How well do first-principles methods describe double perovskite Ba2YbNbO6?

### Lattice constant a
| source | value | notes |
|---|---|---|
| experiment | 8.384 Å | powder X-ray diffraction |
| r2SCAN | 8.379 Å | calculated |